{"compound": "rock-salt YAs", "space_group": "Fm-3m", "method": "HSE06", "remark": "without LO-TO splitting", "highest zone-center phonon frequency [cm⁻¹]": 177}
{"compound": "cadmium diphosphide", "space_group": "Pna21, no. 33", "system": "at 1 GPa", "method": "TASK", "hole mass (harmonic mean over directions) [m_e]": 0.543}
{"compound": "ZnCaSrP2", "space_group": "Cmc21, no. 36", "method": "HSE06", "lattice constant a [Å]": 4.156, "lattice constant b [Å]": 16.21, "lattice constant c [Å]": 6.971, "density [g/cm³]": 3.608, "mean distance to the nearest neighbour [Å]": 2.673, "shortest distance from P to its first shell of neighbours [Å]": 2.454}
{"compound": "arsenic trichloride", "space_group": "R-3, no. 148", "system": "at 1.5 GPa", "method": "HSE06+D3", "computed band gap [eV]": 4.73}
{"compound": "TiCu2Rb2S4", "space_group": "P42/mcm, no. 132", "system": "ε_biax = +1% in the (001) plane", "method": "PET-OMat-S (machine-learned potential)", "volume [Å³ per atom]": 23.9, "experimental value": "unstrained TiCu2Rb2S4 (P42/mcm): volume 22.95 Å³/atom (153 K, diffraction)"}
{"compound": "SrLiTeF", "space_group": "P4/nmm", "method": "r2SCAN", "formation energy [eV per atom]": -2.57}
{"compound": "Bi2Cd2RbCs", "space_group": "P4mm, no. 99", "method": "r2SCAN", "remark": "without LO-TO splitting", "highest zone-center phonon frequency [cm⁻¹]": 123}
{"compound": "beta-dichromium nitride", "system": "at 12 GPa", "method": "PBEsol", "density of states within about 0.2 eV of the Fermi level [states/eV per atom]": 1.000}